First-principles data

Within HSEsol, Mg2GaSbO6 (space group R3) is found to have a volume per atom of 10 Å3/atom.
rhombohedral In6TeO12 (space group R-3) was studied in r2SCAN+rVV10, where its volume per atom equals 12 Å3/atom.
trigonal S (space group P3221) was studied in optB86b-vdW, where its volume per atom equals 24 Å3/atom. In the lab, S (Fddd) shows a volume of 26.15 Å³/atom (293 K, diffraction).
tetragonal In2SbAs (space group I-42d) was studied in HSE06+D3, where its volume per atom equals 30 Å3/atom.
Within r²SCAN, Ti4WC5 (space group I4/m) is found to have a volume per atom of 10 Å3/atom.
Y2AgS (space group Cmcm) was studied in r²SCAN, where its volume per atom equals 23 Å3/atom.
trigonal Pb2GeTeSe2 (space group P3m1) was studied in r2SCAN+rVV10, where its volume per atom equals 28 Å3/atom.
Within HSE, rhombohedral Bi2SeS2 (space group R-3m) is found to have a volume per atom of 30 Å3/atom.
monoclinic KTaO(P2O7) (space group P21/c) was studied in r²SCAN, where its volume per atom equals 15 Å3/atom.
Within r2SCAN+rVV10, orthorhombic K2LiNbSe4 (space group Fddd) is found to have a volume per atom of 30 Å3/atom.
Within r²SCAN, cubic Ti4N3 (space group Pm-3m) is found to have a volume per atom of 11 Å3/atom.
Within r2SCAN+rVV10, orthorhombic CsNaF2 (space group Cmcm) is found to have a volume per atom of 20 Å3/atom.